Computed values

DFT-PBE run on Cs2BaHfS4 [P-3m1], point defect K_{Ba}, 1 in 4 finished: lattice constant a = 4.042 Å, lattice constant c = 17.36 Å, mean distance from the doped site to its 6 nearest neighbours = 3.142 Å, change in volume per atom = -1.300 %
DFT-PBE run on CsCNS [Pnma], Al substituting for C, 1 in 8 finished: net spin moment of the cell = 1 μB, largest spin moment on one atom = 0.555 μB
DFT-PBE run on MnNiAl(11-20) surface [P63/mmc], 4.1 Å film finished: work function = 4.64 eV
PET-MAD-S 1.6+D3(BJ) (machine-learned potential) run on ordered GaP0.5As0.5 [Pm], point defect Si_{As} (site 1 of 3), 1 in 6 finished: substitution energy = 1.33 eV
DFT (r2SCAN) run on HgZnS2 [P63mc], Se substituting for S (next to 1 Hg and 3 Zn), 1 in 16 finished: lattice constant a = 3.989 Å, lattice constant c = 13.24 Å, mean distance from the doped site to its 4 nearest neighbours = 2.514 Å, change in volume per atom = 0.930 %
AM05 run on Ge2BiSbTe2Se3 [Cm] (remark: doubtful: it includes the strain energy of another functional's geometry) finished: energy of formation = -0.19 eV/atom
DFT-PBEsol run on MgHg2ZnS4 [Pmm2], point defect As_{S} (next to 4 Hg), 6.25% As finished: lattice constant a = 4.006 Å, lattice constant b = 3.989 Å, lattice constant c = 11.61 Å, mean distance from the doped site to its 4 nearest neighbours = 2.543 Å, change in volume per atom = 0.540 %
WC run on BaGa3Sn2 [P-3m1] (remark: doubtful) finished: density of states within about 0.4 eV of the Fermi level = 0.379 states/eV per atom
DFT (LDA) run on ordered Bi2Te0.25Se0.75 [P3m1], point defect In_{Bi} (site 6 of 8), 1 in 32 finished: density of states within about 0.4 eV of the Fermi level = 0.453 states/eV per atom
HSE06@PBE run on zinc-blende GaP(110) surface [F-43m], 17.5 Å film finished: calculated smallest direct gap = 2.418 eV; vs expt.: bulk GaP (F-43m): smallest direct gap 2.74 eV
DFT-PBEsol run on Pb3S2Se [P-3m1], (11-20) surface, 4.2 Å film finished: surface energy = 0.26 J/m2
DFT (LDA) run on ordered Si0.5Ge0.5(001) surface [C2/c], 13.9 Å film, hydrogen-capped finished: ionization energy = 4.84 eV
DFT-PBE run on NiCo2S4 [I41/amd], point defect Pd_{Co}, 1 in 8 (remark: doubtful: it includes the strain energy of another functional's geometry) finished: substitution energy = 0.62 eV
SevenNet-l3i5 (machine-learned potential) run on Zr2GeSiO8 [I-4], neutral Si interstitial, 24-atom cell, from the pure elements finished: defect formation energy = 3.24 eV
PET-OMat-S (machine-learned potential) run on ZrSSe, neutral S vacancy in a sheet, 36-atom cell, from the pure elements finished: defect formation energy = 2.38 eV
DFT-PBEsol run on NiCu5(001) surface [P2/m], 6.2 Å film finished: density of states within about 0.2 eV of the Fermi level = 0.540 states/eV per atom
DFT-PBEsol run on Al5P4As [I-4], neutral Al-on-As antisite, 40-atom cell, from the pure elements (remark: doubtful: it includes the strain energy of another functional's geometry) finished: defect formation energy = 3.96 eV
DFT (r2SCAN) run on ZrSi5N8 [I-4], point defect V_{N} (q = 0) (next to 3 Si), 28-atom cell finished: mean outward shift of the defect site's first shell of neighbours = 0.014 Å, largest shift of a host atom = 0.193 Å
PBE+D3 run on Ga4B2Sb5P [P1] (remark: doubtful: the gap is so narrow that the bands may be inverted) finished: mean electron mass = 0.29 m_e
DFT (r2SCAN) run on ScSbSe2Te [R3m], nanosheet, 2 layers (remark: doubtful) finished: electron affinity = 5.86 eV
revPBE run on wurtzite BN(10-10) surface, 8.8 Å film finished: ionization energy = 6.18 eV
DFT-PBEsol run on Zn5S2Se2Te [R3m], (11-20) surface, 7.9 Å film finished: surface energy = 0.32 J/m2
PBE+D3(BJ) run on GaAlInP2As [Cm] finished: hole mass (harmonic mean over directions) = 0.193 m_e
PET-OMat-S (machine-learned potential) run on Ti2ZnSi [Pmmm] finished: lowest optical phonon at the zone centre (negative if imaginary) = 121.2 cm⁻¹
DFT-PBE run on ferroelectric LiNbO3(11-20) surface [R3c], 5.1 Å film (remark: doubtful: it includes the strain energy of another functional's geometry) finished: surface energy = 0.86 J/m2
DFT-PBEsol run on NiCu [P-6m2] finished: mean Fermi velocity = 3.543 10⁵ m/s
PBE+D3 run on MgSnCS(11-20) surface [R3m], 3.8 Å film finished: electron affinity = 4.33 eV
DFT-PBE run on δ-WN(11-20) surface [P-6m2], 4.3 Å film finished: work function = 4.09 eV; vs expt.: WN (phase not stated): work function 5 eV (capacitor top electrode material)
DFT (r2SCAN) run on InGaS3(11-20) surface [R3c], 9.5 Å film finished: mean distance to the nearest neighbour = 2.315 Å, distance between the film's outermost nuclei = 9.382 Å, shortest distance between two atoms = 2.208 Å
DFT-PBE run on B2 NiMn [Pm-3m], (110) surface, 10.1 Å film finished: density of states within about 0.2 eV of the Fermi level = 0.604 states/eV per atom, spin polarisation near the Fermi level = -26.96 %, largest spin moment on one atom = 3.568 μB
DFT (r2SCAN) run on MnAuSb [F-43m] (remark: not the ground state) finished: density of states within about 0.4 eV of the Fermi level = 0.261 states/eV per atom, spin polarisation near the Fermi level = -11.09 %, largest spin moment on one atom = 4.382 μB; vs expt.: ordered moment 4.2 μB (for Mn)
DFT-PBE run on SrCaPt2Cd(010) surface [Imm2], 8.8 Å film finished: density of states within about 0.2 eV of the Fermi level = 0.458 states/eV per atom